Simulation summary

common salt [P63/mmc] | DFT-PBE | bulk modulus B_0: 19 GPa; vs measured: NaCl (Fm-3m): bulk modulus 24.9 GPa
barium monoferrite (BaFe2S4) [I4/m] | r2SCAN+rVV10 | bulk modulus B_0: 35 GPa
W2OsB2 [P4/mbm] | DFT-r2SCAN | bulk modulus B_0: 367 GPa
scheelite-type barium tungsten oxide | r2SCAN+rVV10 | bulk modulus B_0: 67 GPa; vs measured: bulk modulus 57 GPa (scheelite, powder x-ray diffraction under pressure)